Calculated properties

formula	space group	case	method	remark	result	experiment
MnTiTe₄	P3̄m1	v(Ti)⁰, calculated in a cell of 24 atoms	LDA	-	DOS within ~0.4 eV of E_F 0.650 states/eV per atom; spin polarisation of the electronic states near the Fermi level -11.20 %; total spin magnetic moment of the cell 11.38 μ_B; maximum atom-resolved spin moment 3.058 μ_B	-
MnSe	P63mc	-	HSE06	not the ground state	magnetic moment 2.50 Bohr magnetons per atom	-
nickel orthovanadate	Cmce	Bi(Ni) (site 1 of 2), substituted fraction x = 1/6	PBEsol+DMFT	-	largest paramagnetic-state d-shell local moment at long times 1.862 μ_B; instantaneous d-shell moment (maximum over sites) 1.904 μ_B	-
PtRh₅	P6̄2m	-	r2SCAN+rVV10	-	DOS within ~0.4 eV of E_F 1.695 states/eV per atom	-
Sc2GeTe4	I-4m2	-	PBEsol	without LO-TO splitting	highest optical phonon frequency at Γ 218 1/cm	-
Ni₃Pt	R3̄m	(101̄0) surface, 6.8 Å thick layer	LDA	-	electron work function 5.22 eV	-
HgMnSe₂	R3̄m	(112̄0) surface, 8.4 Å thick layer	PBEsol	-	DOS within ~0.2 eV of E_F 0.370 states/eV per atom; spin polarisation of the electronic states near the Fermi level -5.22 %; maximum atom-resolved spin moment 2.722 μ_B	-
Fe₂La₂O₃S₂	I4/mmm	-	PBEsol	-	cell parameter a 3.941 Å; unit-cell edge length c 17.62 Å; volumetric mass density 6.088 g cm⁻³; average nearest-neighbor distance 2.259 Å; shortest nearest-neighbor distance 1.971 Å	a = 4.04, c = 17.88 Å (powder, 295 K, combined X-ray and neutron Rietveld refinement)